First-principles data

According to GGA-PBEsol, CoAgCu2 [Pmm2] has a cell volume per atom of 12.5 Å³/atom.

According to rev-vdW-DF2, SeS2 [P-3m1] has a cell volume per atom of 21.0 Å³/atom.

According to HSE, Mo3Pt5 [Pbam] has a cell volume per atom of 15.0 Å³/atom.

At the GGA-PBEsol level, U2Co3Si [P63/mmc] (+1.2% biaxial strain in the (0001) plane) shows a cell volume per atom of 13.8 Å³/atom.

According to HSE, TlNbO4 [P2/c] has a cell volume per atom of 12.7 Å³/atom.

According to HSE, AgTaO3 [Pm-3m] has a cell volume per atom of 12.4 Å³/atom. Experimentally, AgTaO3 (R3c) has a volume of 12.10 Å³/atom (diffraction).

According to GGA-PBEsol, Sr4Hg3Ga [Pmm2] has a cell volume per atom of 31.5 Å³/atom.

According to SevenNet-l3i5 (machine-learned potential), Au3Ag4 [Immm] (+2.25% uniaxial strain along [100]) has a cell volume per atom of 18.2 Å³/atom.

At the r²SCAN level, V3B4 [Immm] (at 2 GPa) shows a cell volume per atom of 8.4 Å³/atom. Measurements on V3B4 (Immm) at ambient pressure find a volume of 8.52 Å³/atom (diffraction).

At the r²SCAN level, NbVRu4Zn2 [P4/mmm] shows a cell volume per atom of 14.0 Å³/atom.

According to SevenNet-l3i5 (machine-learned potential), ordered TiW0.5Mo0.5Co4 [P3m1] has a cell volume per atom of 12.1 Å³/atom.

At the vdW-DF-cx level, S [P42/mnm] (remark: doubtful: the k-mesh, or the interpolation on it, may be too coarse) shows a cell volume per atom of 21.9 Å³/atom. Experiment gives S (Fddd) a volume of 25.78 Å³/atom (diffraction).

At the SevenNet-0 (machine-learned potential) level, Mo4AuGeC2 [P-6m2] shows a cell volume per atom of 13.7 Å³/atom.

According to r2SCAN50, ordered In0.8Al0.2As0.6Sb0.4 [Imm2] has a cell volume per atom of 28.7 Å³/atom.

According to LDA, Li2ZnSn [F-43m] has a cell volume per atom of 15.8 Å³/atom. Measurements on Li2ZnSn (Fm-3m) find a volume of 18.38 Å³/atom (diffraction).

At the r²SCAN level, RuNi2Pt2Pd [P4mm] (remark: doubtful) shows a cell volume per atom of 13.4 Å³/atom.

According to HSE06+D3, SnClF3 [Cmcm] (at 4 GPa) has a cell volume per atom of 16.4 Å³/atom.

At the rVV10 level, GeSb [R3m] shows a cell volume per atom of 30.6 Å³/atom.

At the GGA-PBEsol level, L10 FeNi shows a cell volume per atom of 10.8 Å³/atom. As measured, it has a volume of 11.49 Å³/atom (diffraction).

According to PET-MAD-S 1.6+D3(BJ) (machine-learned potential), CsAgSe [Cmcm] has a cell volume per atom of 38.8 Å³/atom.

At the r2SCAN+rVV10 level, PtNb2S6 [C2/m] (at 2 GPa) shows a cell volume per atom of 18.6 Å³/atom.

According to r²SCAN, MnCo3 [P4/mmm] has a cell volume per atom of 11.5 Å³/atom.

At the r²SCAN level, CoSn4 [P4/nbm] (+1% biaxial strain in the (001) plane) (remark: doubtful) shows a cell volume per atom of 23.4 Å³/atom.

At the GGA-PBEsol level, Hf4RuRh [P4/mmm] shows a cell volume per atom of 17.9 Å³/atom.